Simulation summary

VIr2Rh (P4/mmm), -2% biaxial strain in the (110) plane by PET-OMAD-S (machine-learned potential) => mean atomic volume 13.1 Å^3/atom
ZrNi2As2 (#164) by vdW-DF-cx => near-Fermi-level density of states (DOS, window half-width ≈ 0.2 eV) 0.655 states/eV per atom
TiAgF6 (#2) by HISS => mean atomic volume 16.0 Å^3/atom; vs observed: volume 14.10 Å³/atom (diffraction)
V3Pd2 (#139) by DFT-PBEsol => C33 246.2 GPa, C44 77.09 GPa, direction-averaged Drude plasma frequency 4.566 eV, intraband plasma frequency ωp (E ∥ ab) 5.052 eV, ωp ∥ c 3.391 eV, direction-averaged ρλ 9.492 10⁻¹⁶ Ω m²
Sc2Au4Cu2B (#139) by DFT-PBEsol (remark: without LO-TO splitting) => ω_max(Γ) 507 cm⁻¹
Ga3P2Sb (#119), under an applied pressure of 6 GPa by DFT (LDA) => computed bandgap energy 0.58 eV; vs observed: Ga3P2Sb (alloy, F-43m): band gap 1.65 eV (film)
Ca2Os2Si2C (C2/m) by r2SCAN+SOC => formation energy from the elements -0.58 eV/atom
BeZn3S4 (#121) by DFT-PBEsol => average electron effective mass 0.22 m_0
TaW2Cr (#44) by MACE-MPA-0 (machine-learned potential) => softest optical mode frequency at q = 0 (negative if unstable) 129.1 cm⁻¹
ordered Mg0.75Hg0.25S (#215), under an applied pressure of 3 GPa by DFT-r2SCAN => length of lattice vector a 5.633 Å, mass per unit volume 3.732 g/cc, avg. NN distance rNN 2.425 Å, minimum distance from Hg to its nearest neighbors 2.533 Å, longest Hg bond length in the first coordination shell 2.533 Å, dilatation ΔV/V -4.427 %
Al3B2P5 (#160) by DFT-PBEsol (remark: doubtful) => ε(0) 11.0
Sc3GaAlN5 (R3m), +3% uniaxial strain along [0001], other dimensions held by DFT-PBEsol (remark: without LO-TO splitting) => ω_max(Γ) 722 cm⁻¹
MgHg4STe4 (I-4m2), +1.5% biaxial strain in the (001) plane, other dimensions held by DFT-r2SCAN => softest optical mode frequency at q = 0 (negative if unstable) 12.64 cm⁻¹
Ta4Cr3 (#139) by DFT-PBEsol => mean atomic volume 14.8 Å^3/atom
Mn3Ni (#221) by DFT-PBEsol (remark: doubtful) => formation energy from the elements -0.02 eV/atom
WCo3AlCu (#139) by PET-OMat-S (machine-learned potential) => formation energy from the elements -0.11 eV/atom
Zr2AgCu (#99) by PET-OMat-S (machine-learned potential) => mean atomic volume 18.9 Å^3/atom
Ca2CdZnTe2Se2 (Pmm2) by DFT-r2SCAN => mean atomic volume 33.7 Å^3/atom
Al4NP2Sb (P-4m2) by BEEF-vdW => mean atomic volume 19.5 Å^3/atom
BeCd4S2Te3 (#160) by DFT-HSE06 => computed bandgap energy 0.98 eV
Sc2Zr2O7 (Fd-3m) by MACE-MPA-0 (machine-learned potential) => softest optical mode frequency at q = 0 (negative if unstable) -167.1 cm⁻¹
ordered Mg1.5Zn0.5Ag (#65) by DFT-HSE06 => near-Fermi-level density of states (DOS, window half-width ≈ 0.2 eV) 0.246 states/eV per atom
Hf2NbN2 (#166) by PET-MAD-S 1.6 (machine-learned potential) => mean atomic volume 13.5 Å^3/atom
AgCu (Pm-3m) by DFT-HSE06 => formation energy from the elements 0.09 eV/atom